Formula & Symmetry & Case & measured & Method & Remark & Result \\
\hline
Al$_8$Ni$_4$RhCo & P2/m & - & - & PET-OMat-S (machine-learned potential) & - & transverse elastic wave velocity in the polycrystal 4.024 km s⁻¹; Debye temperature from elastic constants 558.3 K \\
(11$\bar{2}$0) Ga$_2$In$_3$As$_2$Sb$_3$ surface & R3m & 8.8 Å thick & - & r2SCAN & - & ⟨d$_{NN}$⟩ 2.602 Å; slab thickness d between the centres of the outermost atoms 7.730 Å; smallest interatomic separation 2.417 Å \\
Ni$_6$RhFe & P4/mmm & Fe-site Mn (Mn$_{\mathrm{Fe}}$), 1 in every 4 substituted & - & r2SCAN & - & average DOS within approximately ±0.4 eV of the Fermi level 0.963 states/eV per atom; spin polarisation near the Fermi level -66.79 %; total spin moment per cell 35.1 μB; maximum site-projected spin moment 3.676 μB \\
YCu2BiO2Se2 & P4mm & Br substituting for Se (site 1 of 2), 1 in 8 & - & r²SCAN+D3(BJ) & doubtful: the cell, or its vacuum, may be too small for this result & substitution energy 0.93 eV \\
monoclinic double perovskite MoCaSr$_2$O$_6$ & - & - & optical gap 2.7 eV (at room temperature, from the onset of optical absorption) & WC & - & calculated largest spacing between adjacent energy levels near the Fermi level 2.339 eV; calculated gap between the highest occupied and lowest unoccupied levels 2.339 eV \\
AsP & - & Ge substituting for As in a sheet, 25% Ge & - & PBEsol & doubtful & total spin moment per cell 0.440 μB; maximum site-projected spin moment 0.092 μB \\
ilmenite-type LiNbO3 & R-3 & Ba substituting for Nb, 1 in 8 & - & r2SCAN & - & total spin moment per cell 3 μB; maximum site-projected spin moment 0.571 μB \\
(100) PbClI surface & P4/nmm & 7.1 Å thick & - & mBEEF & - & CBM depth below vacuum 4.13 eV \\
Sn$_2$Si$_3$C$_2$Ge$_3$ & C2 & Sn-site Pb (Pb$_{\mathrm{Sn}}$), 1 in every 6 substituted & - & r2SCAN & - & cell length a 11.39 Å; lattice constant b 5.277 Å; cell parameter along the c axis 8.241 Å; average distance from the dopant atom to the nearest neighboring atom 2.384 Å; relative change in mean atomic volume 0.585 % \\
Pt$_2$ZrSe$_5$Te & Cm & freestanding sheet, 2-layer stack & - & HSEsol & - & calculated band gap 1.02 eV \\
BiYLa$_3$Sb$_3$ & Amm2 & - & - & PBEsol & - & formation energy per atom -1.18 eV/atom \\
PdRb$_2$Br$_3$I & Amm2 & - & - & HSE06 & - & ρ 3.742 g/cm³; ⟨d$_{NN}$⟩ 2.798 Å; cell length a 4.689 Å; lattice constant b 11.40 Å; cell parameter along the c axis 10.69 Å; ⟨d$_{NN}$⟩ for Br 2.464 Å \\
Cs$_2$SbOF$_5$ & I4mm & - & - & HISS & - & calculated band gap 6.11 eV \\
(001) SrBaGe$_3$ surface & Cmcm & 6.3 Å thick & - & rev-vdW-DF2 & - & average DOS within approximately ±0.2 eV of the Fermi level 0.600 states/eV per atom \\
(100) VTi$_2$Ge$_2$ surface & P4/mbm & 6.5 Å thick & - & r²SCAN+D3(BJ)-ATM & - & net magnetic moment μ 0.58 Bohr magnetons per atom \\
HgK$_2$Te$_2$ & Ibam & Te-site Bi (Bi$_{\mathrm{Te}}$), 1 in every 12 substituted & - & PBEsol & - & total spin moment per cell 1 μB; maximum site-projected spin moment 0.337 μB \\
A15 Nb3Al & Pm-3n & Li substituting for Al, 25% Li & - & HSE06 & - & average DOS within approximately ±0.4 eV of the Fermi level 0.964 states/eV per atom \\
Co$_2$BaP$_2$O$_8$ & P$\bar{3}$ & neutral P monovacancy (V$_{\mathrm{P}}$), 39-atom cell, μ$_i$ = μ$_i$(pure element) & - & PBEsol & - & ΔE$_f$ 8.67 eV \\
(100) Sr$_2$TeH$_2$ surface & I4/mmm & 12.3 Å thick & - & mBEEF & doubtful: it includes the strain energy of another functional's geometry & γ$_{surf}$ 0.84 J m-2 \\
t-hafnium oxide & - & Hf-site vanadium, dopant: V, 6.25% & - & HSE06 & - & cell length a 3.571 Å; cell parameter along the c axis 5.228 Å; mean distance between the dopant and its 4 nearest neighbours 1.813 Å; relative change in mean atomic volume 0.538 % \\
NiRu$_2$TiSi$_2$ & P4mm & - & - & PBEsol & - & average DOS within approximately ±0.4 eV of the Fermi level 0.660 states/eV per atom \\
HfTaB4 & P6/mmm & neutral Ta-on-Hf antisite, 54-atom cell, from the pure elements & - & r²SCAN+SOC & doubtful: it includes the strain energy of another functional's geometry & ΔE$_f$ 1.33 eV \\
L10 IrNb & - & - & a = 2.848, c = 3.863 Å (diffraction) & r2SCAN & - & cell length a 2.859 Å; cell parameter along the c axis 3.876 Å \\
(110) ZnIr$_2$Zr surface & Fm$\bar{3}$m & 8.9 Å thick & - & HSE12+SOC & - & calculated band gap 0.00 eV \\